{"compound": "WIr4", "space_group": "R-3m", "method": "r²SCAN", "net magnetic moment μ [μB per atom]": 0.00}
{"compound": "Ba6Au3Sb", "space_group": "Amm2", "method": "r²SCAN", "net magnetic moment μ [μB per atom]": 0.00}
{"compound": "Ti5C3Se2", "space_group": "R-3m", "method": "r²SCAN", "net magnetic moment μ [μB per atom]": 0.00}
{"compound": "L10 CoPt", "space_group": "P4/mmm", "method": "r2SCAN+rVV10", "net magnetic moment μ [μB per atom]": 1.23, "measured": "net moment 1.2 μB/atom"}
{"compound": "Cu2HgGeSeS3", "space_group": "Cm", "method": "r2SCAN+rVV10", "net magnetic moment μ [μB per atom]": 0.00}
{"compound": "Na2Se2O7", "space_group": "P-1", "method": "r²SCAN", "net magnetic moment μ [μB per atom]": 0.00}
{"compound": "NiSn7Ge16O48", "space_group": "C2", "method": "HSEsol", "net magnetic moment μ [μB per atom]": 0.00}
{"compound": "orthorhombic LaVO3", "method": "r2SCAN+U+rVV10", "net magnetic moment μ [μB per atom]": 0.00}